First-principles data

At the PBE+D3 level, AlInSb2 (space group R3m) shows a volume of 32.8 Å³ per atom.

According to LDA, orthorhombic Ni2Pd3PtSi3 (space group No. 38) (under uniaxial strain of +3% in the [100] direction) has a volume of 12.8 Å³ per atom.

At the r²SCAN level, orthorhombic Ag2AuBi2 (space group No. 64) (under 2 GPa pressure) shows a volume of 22.9 Å³ per atom.

At the PBE+D3(BJ) level, rhombohedral SbScSe2Te (space group No. 160) shows a volume of 26.1 Å³ per atom.

At the GGA-PBEsol level, monoclinic MgO4Sn3 (space group No. 6) shows a volume of 19.0 Å³ per atom.

At the PET-OMat-S (machine-learned potential) level, monoclinic Cl2CuFV (space group No. 12) (under 1.5 GPa pressure) shows a volume of 18.3 Å³ per atom.

According to SevenNet-0 (machine-learned potential), BaSi2 (space group P6/mmm) (at 0.5 GPa) has a volume of 25.4 Å³ per atom. Experimentally, BaSi2 (P6/mmm) at ambient pressure has a volume of 26.87 Å³/atom (diffraction).

According to GGA-PBE, CdSiO3 (space group C2/m) (-4.5% biaxial strain in the (100) plane) has a volume of 14.0 Å³ per atom. As measured, unstrained CdSiO3 (P21/c) has a volume of 12.62 Å³/atom (293 K, diffraction).